Crystal	Space group	Case	Theory	Remark	Incompressibility [GPa]	expt.
cubic manganese telluride	Fm$\bar{3}$m	-	GGA-PBEsol	not the ground state	53	MnTe (P63/mmc): bulk modulus = 54 GPa
trigonal P$_2$PbSi	P3m1	-	PET-MAD-S 1.6 (machine-learned potential)	-	19	-
wurtzite beryllium telluride	-	-	PBE+D2	-	67	BeTe (zinc blende (B3), F-43m): bulk modulus = 66.8 GPa (powder, 300 K)
cubic Si$_7$Sn	P$\bar{4}$3m	using the GeSi$_7$ cell parameters	GGA-PBEsol	-	107	-
Ta3WMo3	R3m	-	EAM (force field)	-	233	-
tetragonal HgSe$_4$SiZn	I$\bar{4}$	-	GGA-PBE	-	31	-
trigonal SeTe$_3$Ti$_2$	P3m1	-	PBE+D3(BJ)	-	38	-
cubic AgPt$_3$	Pm$\bar{3}$m	using the Pt$_3$Zn cell parameters	PET-MAD-S 1.6 (machine-learned potential)	-	252	-
hexagonal MoS$_2$Se$_2$W	P$\bar{6}$m2	-	rev-vdW-DF2	-	54	-
rock-salt lead selenide	-	-	PET-MAD-S 1.6 (machine-learned potential)	-	48	bulk modulus = 54 GPa (clausthalite)
trigonal AlGaInP$_3$	P3m1	-	GGA-PBE	-	71	-
Au2Se3	Fdd2	-	SevenNet-l3i5 (machine-learned potential)	-	26	-
tetragonal C$_2$NbV	P4/mmm	using the TaNbC$_2$ cell parameters	GGA-PBEsol	-	218	-
rock-salt hafnium nitride	-	-	r²SCAN	-	292	bulk modulus = 306 GPa (rock salt, from single-crystal elastic constants)
rock-salt indium phosphide	Fm$\bar{3}$m	-	GGA-PBE	-	74	bulk modulus = 130 GPa (6-coordinate, high-pressure phase)
rhombohedral AsCdPSn	R3m	-	PET-OMat-S (machine-learned potential)	-	46	-